DFT results

Crystal; Symmetry; Case; lab value; Method; Calculated maximum gap around the Fermi energy [eV]; Calculated energy separation between the highest filled and lowest empty states [eV]
S3Se2TeZn6; #8; V_{S}^{×} (site 1 of 3), 36-atom cell; -; r2SCAN+D3(BJ)-ATM; 1.650; 1.650
CuKSe3Zr; #63; -; band gap 0.9 eV (powder, diffuse reflectance); r2SCAN; 0.504; 0.504